Computed values

L12 TiNi₃
functional: PET-OMat-S (machine-learned potential)
energy of formation: -0.47 eV per atom
lab value: TiNi3 (P63/mmc): formation enthalpy = -138.8 kJ/mol (298 K)

Li₂ZrTeO₆ (R3, #146)
functional: PBE+rVV10L
calculated band gap: 2.93 eV
lab value: band gap = 4.08 eV

TiTaW₂Mo₄ (P4/mmm, #123), under biaxial strain of +2.25% in the (001) plane, other dimensions fixed
functional: LDA
density of states within about 0.2 eV of the Fermi level: 0.585 states/eV per atom
energy relative to the unstrained cell: 29.53 meV/atom
mean in-plane stress, positive in tension: 13.30 GPa

Pb₂HfTiO₆ (Fm3̄m, #225)
functional: HSE03
calculated band gap: 3.72 eV

LaLuCu2O4 (C2/m)
functional: SevenNet-0 (machine-learned potential)
shear modulus (Hill average): 24.73 GPa
Young's modulus (Hill average): 68.68 GPa
Poisson's ratio (Hill average): 0.389
longitudinal speed of sound in a polycrystal: 4.617 km/s
transverse speed of sound in a polycrystal: 1.970 km/s
elastic Debye temperature: 260.6 K

ellisite (Tl₃AsS₃) (R3m, #160), pressurized to 4 GPa
functional: PET-OMAD-S (machine-learned potential)
volume: 22.9 Å³ per atom
lab value: Tl3AsS3 (R3m) at ambient pressure: volume = 26.41 Å³/atom (diffraction)

Ba₂TiSnO₆ (P4/mmm, #123), +2% [100] uniaxial strain
functional: PET-OMAD-S+D3(BJ) (machine-learned potential)
energy relative to the unstrained cell: 4.239 meV/atom
uniaxial stress, positive in tension: 5.155 GPa

SnZrO3 (R3m), +1% biaxial strain in the (0001) plane
functional: PBE+D3(BJ)-ATM
static permittivity: 27.3

Bi2MnAlO6 (I4/m)
functional: MACE-MPA-0 (machine-learned potential)
lowest optical phonon at the zone centre (negative if imaginary): -180.3 cm⁻¹

CaMn₄O₈ (R3̄m, #166)
functional: MS2
remark: doubtful: it includes the strain energy of another functional's geometry
energy of formation: -2.24 eV per atom

In₂AlTe₂S₂ (P3m1, #156), pressurized to 1.5 GPa
functional: PBE+D3(BJ)
density of states at the Fermi level: 0.437 states/eV per atom

WMoAgAl₅ (P4/mmm, #123), +1.2% equibiaxial strain in (100)
functional: r²SCAN
lattice constant c: 8.362 Å
density: 6.995 g/cm³
mean distance to the nearest neighbour: 2.724 Å
shortest distance from Mo to its first shell of neighbours: 2.724 Å
longest distance from Mo to its first shell of neighbours: 2.904 Å
strain normal to the (100) plane: -1.094 %

tetragonal K2SnCl6 (P4/mnc), -3% uniaxial strain along [001]
functional: r²SCAN
mean transverse strain: 1.187 %

SnGeSeTe (Pmm2, #25), under biaxial strain of +1.5% in the (001) plane, other dimensions fixed
functional: PBEsol
calculated band gap: 0.00 eV

Cu₃Te₂ (P4mm, #99), +4.5% equibiaxial strain in (001)
functional: PBEsol
density of states within about 0.2 eV of the Fermi level: 0.464 states/eV per atom
energy relative to the unstrained cell: 20.96 meV/atom
mean in-plane stress, positive in tension: 3.698 GPa

MgSiP₂O₈ (Amm2, #38)
functional: TPSS
remark: doubtful: it includes the strain energy of another functional's geometry
energy of formation: -2.30 eV per atom

ordered Ga₀.₄Al₀.₆Sb (Cm, #8), -3% equibiaxial strain in (001)
functional: PBE
lattice constant a: 14.16 Å
lattice constant b: 4.276 Å
lattice constant c: 10.82 Å
density: 4.743 g/cm³
mean distance to the nearest neighbour: 2.649 Å
shortest distance from Sb to its first shell of neighbours: 2.643 Å

Co₂PdPtNi₂ (P3m1, #156), -1.6% [0001] uniaxial strain
functional: EAM (force field)
energy relative to the unstrained cell: 2.093 meV/atom
uniaxial stress, positive in tension: -3.382 GPa

Ga₃Sb₂As (Imm2, #44)
functional: SCAN
remark: doubtful: the gap is so narrow that the bands may be crossed or inverted
calculated smallest direct gap: 0.061 eV

ordered Hf₀.₅Zr₀.₅S₂ (P2₁/m, #11)
functional: PBE
volume: 20.4 Å³ per atom

WMoTe4 (Cm), at 2 GPa
functional: GW (G0W0 from PBE)
calculated band gap: 0.86 eV

alpha-quartz SiO2 (P3221)
functional: MACE-MPA-0 (machine-learned potential)
energy relative to the Cmcm structure: -1.11 meV/atom

NaAg₂ (Fd3̄m, #227)
functional: WC
density of states within about 0.2 eV of the Fermi level: 0.270 states/eV per atom

In₂Ga₆TeSe₇ (P3m1, #156), shear strain of +3.6% between the [11̄00] and [0001] directions
functional: PBE+D3(BJ)
calculated smallest direct gap: 0.386 eV